First-principles data

Q: What does rev-vdW-DF2 give for tetragonal BiOBr?
A: The cell volume per atom is 21 Å3/atom.
Experiment gives BiOBr (P4/nmm) a volume of 20.64 Å³/atom (diffraction).

Task: estimate the r2SCAN result for Cs$_4$IO$_6$(IO$_3$)$_2$ [R$\bar{3}$m] (remark: the magnetic order is undecided).
Answer: highest magnetic moment on any atom 0.40 Bohr magnetons, μ$_{0M}$ 0.09 T, unsigned degree of spin polarisation at E$_F$ 100 % and lowest energy among non-FM spin configurations, referenced to FM 1 meV per magnetic atom

Task: estimate the r2SCAN+rVV10 result for MgGa$_2$S$_4$ [I$\bar{4}$].
Answer: theoretical density 3.17 g/cm³, signed distance to the hull of all other phases (positive above) 13 meV atom⁻¹ and cohesion energy 3.95 eV per atom

Task: estimate the r2SCAN result for HfBe2 [P6/mmm].
Answer: enthalpy of formation -0.2 eV per atom